high-temperature tetragonal La2NiO4
functional: r2SCAN+U
highest magnetic moment on any atom: 1.60 μB
saturation magnetisation μ_0M_s: 0.00 T
energy of the lowest non-ferromagnetic order relative to the ferromagnetic state: -139 meV per magnetic atom
experiment: La2NiO4 (P42/ncm): ordered moment = 1.7 μB (for Ni, roughly)

tetragonal LaYMn2Si2 [P4mm]
functional: r²SCAN
ΔEf: -0.62 eV atom⁻¹

rhombohedral Cs3MoO3F3 [R3]
functional: r²SCAN
total magnetic moment per atom: 0.00 Bohr magnetons per atom

B2 HfRu [Pm-3m]
functional: r²SCAN
ΔEf: -0.86 eV atom⁻¹
experiment: formation enthalpy = -184 kJ/mol, or -0.951 eV per atom (by calorimetry)

trigonal CaMgFeAs2 [P3m1]
functional: r²SCAN
volume: 21.7 A^3/atom

monoclinic MnFe4Co5 [C2/m]
functional: r²SCAN
total magnetic moment per atom: 2.38 Bohr magnetons per atom

orthorhombic RbFeF3 [Cmmm]
functional: r2SCAN+U
calculated density: 4.54 g/cm³
decomposition energy ΔEd (compound minus competing phases): 6 meV/atom

Heusler Co2MnSb
functional: r²SCAN
calculated density: 9.18 g/cm³
decomposition energy ΔEd (compound minus competing phases): -22 meV/atom
cohesive energy Ec: 3.97 eV atom⁻¹
DOS at the Fermi level: 0.20 per eV per atom

hexagonal LiF (lithium fluoride) [P6_3/mmc]
functional: HSE
calculated VBM–CBM gap: 11.53 eV
experiment: LiF (Fm-3m): band gap = 13.7 eV (single crystal, optical absorption)

orthorhombic Mn2AsP [Pmmn]
functional: r²SCAN
ΔEf: -0.49 eV atom⁻¹

tetragonal MnO (manganese(II) oxide) [P4_2/mnm]
functional: PBE+U
calculated density: 4.03 g/cm³
experiment: MnO (cubic, Fm-3m): density = 5.37 g/cm³ (298 K)

full-Heusler Ni2MnAl
functional: GGA-PBE
volume: 12.1 A^3/atom

tetragonal SrSi(BO3)2 [I-42d]
functional: HSE
calculated direct gap Eg^dir: 6.90 eV

Li2HfO3 [C2/c]
functional: HSE
calculated VBM–CBM gap: 6.02 eV

LaCoMnO6 [P312]
functional: r²SCAN
remark: the magnetic order is undecided
energy of the lowest non-ferromagnetic order relative to the ferromagnetic state: -188 meV per magnetic atom

tetragonal RaFe2AsP [I4mm]
functional: GGA-PBE
ΔEf: -0.62 eV atom⁻¹